Calculated properties

orthorhombic CsY2CuSe4 (Cmcm) | r²SCAN+rVV10 | theoretical bandgap 1.09 eV
orthorhombic Ta7Sb2Se (Pmm2) | r²SCAN | shear modulus μ 51 GPa | Young modulus 122 GPa
KNi3Si6 (P-3m1) | r²SCAN+rVV10 | incompressibility 89 GPa
Mg2RhAgSb2 (P-4m2), (001) surface | r²SCAN (remark: on (001), next to Ag, Mg and Sb) | Ea(H2(g) dissociative adsorption, r2SCAN) 0.83 eV | r²SCAN co-adsorption energy of adjacent H2 fragments 0.40 eV | H2 dissociation TS energy (r2SCAN) 0.83 eV
Li2Ba3B12Se3 (P-4m2) | r²SCAN | shear modulus μ 55 GPa | Young modulus 128 GPa
rhombohedral GaTe (gallium telluride) (R-3m) | an optimally tuned hybrid (PBE-based) | tuned short-range Fock exchange fraction α 27.1 % | ⟨r²⟩ − ⟨r⟩² of the Wannier function used for tuning 3.63 Å²
orthorhombic CuHgBe2GaTe5 (C222_1) | HSE06 | theoretical bandgap 1.49 eV
LiZr2N3 (R3m) | r²SCAN | electronic dielectric permittivity εel (r2SCAN meta-GGA) 7.44
IrOsSbTeSeS (Pc), (100) surface | r²SCAN | surface energy γ 1.08 J m⁻²
tetragonal Ba2SrSi4 (P4_2/mnm) | r²SCAN | mass density 3.76 g/cm^3 | energy above the lowest-energy combination of other phases 18 meV atom⁻¹ | cohesive energy per atom 4.00 eV per atom
rhombohedral LiCuZnTe2(11-20) surface (R3m) | r²SCAN | surface energy γ 0.26 J m⁻²
antiperovskite copper palladium nitride | r²SCAN | volume per atom 11.5 Å3/atom
NaPa3P4 (R-3m) | r²SCAN | shear modulus μ 39 GPa | Young modulus 100 GPa
Li2SrAl2O2N2 (P42/m) | an estimate of Ce³⁺'s light (r²SCAN+U ΔSCF and a learned potential's force constants) | predicted Stokes shift ΔS of the Ce³⁺ activator 0.11 eV | predicted full width at half maximum of each of the two Ce³⁺ emission sub-bands at 300 K 139 meV
orthorhombic Cu2Se (copper(I) selenide) (Pnnm) | r²SCAN+rVV10 | volume per atom 16.4 Å3/atom [observed: Cu2Se (F-43m): volume 16.60 Å³/atom (diffraction)]
tetragonal Tl4MgTe3 (I4/mcm) | r²SCAN+rVV10 | volume per atom 30.4 Å3/atom